According to PBEsol, GdSrF5 (space group P4/mmm) has a hole mass (harmonic mean over directions) of 2.141 m_e and a largest spin moment on one atom of 6.792 μB.
At the PBEsol level, AlRhCo2 (space group P4/mmm) shows a volume of 12.1 Å³ per atom.
According to r2SCAN+rVV10, Nb2TaSi6 (space group I212121) (I212121 order with 67% unlike pairs) has a density of states within about 0.4 eV of the Fermi level of 0.295 states/eV per atom and an energy relative to the C222 order of 0.047 meV/atom.
According to HSE06, CoGaF6 (space group R-3) (+1.5% uniaxial strain along [0001], other dimensions held) has a net moment of 0.50 μB per atom.
In the lab, Ag2ZnSiS4 (Pc) shows an optical gap of 3.28 eV (at an unstated temperature, by diffuse reflectance spectroscopy). At the HSE06 level, Ag2ZnSiS4 (space group Pc) shows a calculated smallest direct gap of 3.107 eV.
According to MACE-MPA-0 (machine-learned potential), Pb3Hg3SeTe5 (space group Cm) has an energy of formation of -0.23 eV per atom.
At the PBEsol level, ZrHfCSi (space group R3m) shows a volume of 15.5 Å³ per atom.
According to HSE06, Sr4Au3Sn (space group Pmm2) has a calculated band gap of 0.00 eV.